Within revPBE, Hg at the Ga position in ordered Al$_{1.5}$Ga$_{0.5}$O$_3$ (R3) (1-in-4 replacement) is found to have a net spin moment of the cell of 1 μB and a largest spin moment on one atom of 0.149 μB.
Within PBE, neutral interstitial H in germanium (supercell size: 32 atoms, reference: pure elements) (remark: doubtful) is found to have a formation energy of 1.37 eV.
Within MACE-MPA-0 (machine-learned potential), Be3LaYAs4 (P-6m2) is found to have a volume of 23.4 Å³/atom.
As measured, PbS (Fm-3m) has a formation enthalpy of -100.4 kJ/mol (298 K). rock-salt lead monosulfide was studied in r²SCAN (remark: doubtful: it includes the strain energy of another functional's geometry), where its formation energy equals -0.70 eV/atom.
In the lab, GaS (P63/mmc) shows an ionisation energy of 6.5 eV. A sheet of GaS (P63mc) (3 layers) was studied in PBE0@PBE, where its ionization energy equals 6.65 eV.
Within rev-vdW-DF2, PbBr2 (Pnma) is found to have a mean electron effective mass of 0.41 m_e.
Within PBE, the (110) surface of TiNbC2 (P4/mmm) (6.6 Å film) is found to have a calculated band gap of 0.00 eV.
A (11$\bar{2}$0)-oriented surface of ordered Hg$_{0.5}$Zn$_{0.5}$Te (R3m) (d$_{slab}$ = 4.5 Å) was studied in PBE, where its surface energy equals 0.11 J/m2.
Neutral Cr on the Ta site in chromium(III) tantalate (Cmmm) (supercell size: 24 atoms, reference: pure elements) was studied in PBEsol, where its formation energy equals 2.99 eV.
In experiments on ZrO2 (monoclinic, P21/c), the mean surface energy is 2.9 J/m² (surface enthalpy, hydrated surface, averaged over facets, calorimetry on nanoparticles). Within PBE, a (110)-oriented surface of anatase-type zirconium(IV) oxide (d$_{slab}$ = 7.1 Å) is found to have a surface energy of 1.58 J/m2.
Within PBEsol, neutral Si on the Sn site (site 1 of 2) in a sheet of ordered Sn$_{0.75}$Si$_{0.25}$S$_2$ (supercell size: 24 atoms, reference: pure elements) is found to have a formation energy of -0.42 eV.
A (010)-oriented surface of ordered Cd$_{0.75}$Zn$_{0.25}$Te (Cm) (d$_{slab}$ = 11.3 Å) was studied in PBEsol, where its electron affinity equals 3.75 eV.
A nanosheet of 3R-tantalum disulphide (layer count 1) was studied in PBE+D3(BJ), where its cleavage energy equals 0.54 J/m2.
Within r²SCAN+rVV10, a (100)-oriented surface of TiNb$_2$Al$_9$ (C2/m) (d$_{slab}$ = 20.4 Å) is found to have a density of states within about 0.2 eV of the Fermi level of 0.397 states/eV per atom.
ordered Cd$_{0.6}$Zn$_{0.4}$Te (Imm2) was studied in r²SCAN, where its lattice constant a equals 4.496 Å, its lattice constant b equals 22.66 Å and its lattice constant c equals 6.363 Å.
A nanosheet of ordered In$_{0.5}$Ga$_{0.5}$Se (P6$_3$mc) (4-layer slab) was studied in optB88-vdW, where its mean electron effective mass equals 0.14 m_e.
The (001) surface of YNbO4 (P2/c) (5.3 Å film) was studied in PBEsol, where its electron affinity equals 3.15 eV.
The (10-11) surface of BeF2 (P6222) (10.0 Å film) was studied in PBE+D3(BJ) (remark: doubtful: it includes the strain energy of another functional's geometry), where its surface energy equals 0.68 J/m2.
A (100)-oriented surface of Y$_2$Sc$_3$N$_5$ (C2/m) (d$_{slab}$ = 4.7 Å) was studied in PBEsol, where its mean distance to the nearest neighbour equals 2.080 Å, its distance between the film's outermost nuclei equals 3.357 Å and its shortest distance between two atoms equals 1.991 Å.
Experiment gives TiPt3 (Pm-3m) a volume of 14.80 Å³/atom (diffraction). Within MEAM (force field), L12 TiPt$_3$ is found to have a volume of 15.3 Å³/atom.
K3TeH (Pm-3m) was studied in PBE0, where its calculated band gap equals 4.64 eV.
Within r²SCAN+rVV10, a sheet of r-BN (R3m) (2 layers) (remark: doubtful) is found to have an ionization energy of 5.97 eV.
A (110)-oriented surface of ordered Cd$_{0.5}$Zn$_{0.5}$Te (I$\bar{4}$2d) (d$_{slab}$ = 6.7 Å) was studied in HSE06@PBE, where its electron affinity equals 3.40 eV.
A (11$\bar{2}$0)-oriented surface of GaBP$_2$ (P3m1) (d$_{slab}$ = 7.1 Å) was studied in WC, where its ionization energy equals 5.15 eV.